CuTiO2 (R-3m), (11-20) facet, 5.8 Å thin film | DFT (PBEsol) | mean NN distance 1.880 Å | film thickness (nucleus to nucleus) 4.380 Å | minimum interatomic distance 1.842 Å
iron dichloride (FeCl2) (R-3m), 2D sheet, 4-layer slab | DFT-LDA | work function 5.55 eV
orthorhombic germanium(II) selenide, 2D sheet, 3-layer slab | optB88-vdW | conduction band minimum below the vacuum level 3.82 eV [measured: GeSe (Pnma): electron affinity 4.27 eV (ionisation energy less the band gap)]
ordered Sn0.5Ge0.5 (P-3m1) | DFT-LDA | electronic density of states near the Fermi level (within about 0.4 eV) 0.091 states/eV per atom